[DFT-PBEsol] Fe-Ir compound Fe₅Ir₄ (I4/mmm): largest spin polarisation along any direction of a current that phonons alone scatter = 0.00 %, size of the mean spin polarisation of a current that phonons alone scatter = 0.00 %, phonon-limited resistivity at 300 K along the best direction = 48.66 μΩ cm
[Boltzmann equation in the hybrid HSE06] geikielite (magnesium metatitanate) (R3̄): share of the lattice thermal conductivity that is tunnelling between modes at 300 K by the Boltzmann equation in HSE06 = 5.22 %, ratio of the best direction's lattice thermal conductivity to the worst's at 300 K by the Boltzmann equation in HSE06 = 1.09, lattice thermal conductivity in its worst direction at 300 K by the Boltzmann equation in HSE06 = 10.47 W/(m K), mean width of the phonons, as a share of their frequency, at 300 K by the Boltzmann equation in HSE06 = 1.92 %, mean lattice thermal conductivity in HSE06 at 300 K = 11.1 W/(m K); vs measured: thermal conductivity 6.7 W/(m K) (ceramic, 298 K, 1.7% porosity)
[DFT (r2SCAN)] wolframite-type manganese(II) tungstate (remark: without scattering by spins): lattice thermal conductivity along a at 300 K by the Boltzmann equation in r2SCAN = 5.19 W/(m K), lattice thermal conductivity along b at 300 K by the Boltzmann equation in r2SCAN = 3.67 W/(m K), lattice thermal conductivity along c at 300 K by the Boltzmann equation in r2SCAN = 7.84 W/(m K), mean lattice thermal conductivity with one isotope of each element at 300 K by the Boltzmann equation in r2SCAN = 5.59 W/(m K), lattice thermal conductivity in its best direction at 300 K by the Boltzmann equation in r2SCAN = 7.89 W/(m K)
[DFT (r2SCAN)] calcium lutetium oxide CaLu₂O₄ (Pnma): bulk modulus = 127 GPa
[r2SCAN+rVV10, with independent particles] TiSe₂ (titanium diselenide) (Fd3̄m): film's extinction coefficient k at 365 nm = 1.75, film's refractive index n at 365 nm = 3.22
[r2SCAN+DMFT at 600 K with a fixed double counting] manganese iron silicide MnFeSi₂ (P2₁): daylight transmittance of a metal's 10 nm film by DMFT = 30 %, paramagnet's gap in DMFT's optics = 0.0 eV, weight of the conductivity under 0.5 eV by DMFT, as a share of the bands' = 91 %, absorption coefficient at 5000 nm by DMFT = 16.3 per μm, reflectance at 5000 nm by DMFT = 74 %, solar absorptance of a flat surface by DMFT = 53.7 %
[r2SCAN+rVV10] HgZnSn2As4 (I-4): free path beyond which half of the heat is carried at 300 K by the Boltzmann equation in r2SCAN = 136.4 nm, share of the heat-carrying phonons' scattering that is by four-phonon collisions at 300 K by the Boltzmann equation in r2SCAN = 23.0 %
[G0W0@r2SCAN] MgTiF₆ (magnesium hexafluorotitanate) (R3̄): calculated excess of the least direct gap over the band gap by G0W0, before the exciton = 0.01 eV
[Boltzmann equation in r2SCAN, with Mg's mass set to 200.6] Cu₂MgSiSeS₃ (Cm), temperature: 300, mass of: Mg, mass: 200.6: mean lattice thermal conductivity at 300 K by the Boltzmann equation in r2SCAN, with one element's mass changed = 4.55 W/(m K), lattice thermal conductivity in its best direction at 300 K by the Boltzmann equation in r2SCAN, with one element's mass changed = 4.96 W/(m K), lattice thermal conductivity in its worst direction at 300 K by the Boltzmann equation in r2SCAN, with one element's mass changed = 3.80 W/(m K), ratio of the best direction's lattice thermal conductivity to the worst's at 300 K by the Boltzmann equation in r2SCAN, with one element's mass changed = 1.31, mean lattice thermal conductivity with one isotope of each element at 300 K by the Boltzmann equation in r2SCAN, with one element's mass changed = 4.77 W/(m K), mean width of the phonons, as a share of their frequency, at 300 K by the Boltzmann equation in r2SCAN, with one element's mass changed = 2.72 %
[r2SCAN+rVV10] CrReO4 (C2/m): largest atomic moment = 2.25 μB, magnetisation = 0.00 T, size of the spin polarisation at Fermi level = 0.00 %, lead of parallel spins over the best other order = -53 meV per magnetic atom; vs measured: ordered moment 1.91 μB (for Cr, 2 K, neutron powder diffraction)
[derived from AMSET without the carriers' screening of phonons (r2SCAN's bands fitted to HSE06's, with spin-orbit coupling), and from the phonons' Boltzmann equation (r2SCAN)] orthorhombic ZnSnN2 (Pna21): peak figure of merit with electrons at 900 K for the lattice scaled from 300 K = 0.0396
[a calculation of the electrons' pair interaction (RPA screening on LDA's bands)] In₄SbTe₃ (I4/mmm): screened Coulomb repulsion μ = 0.16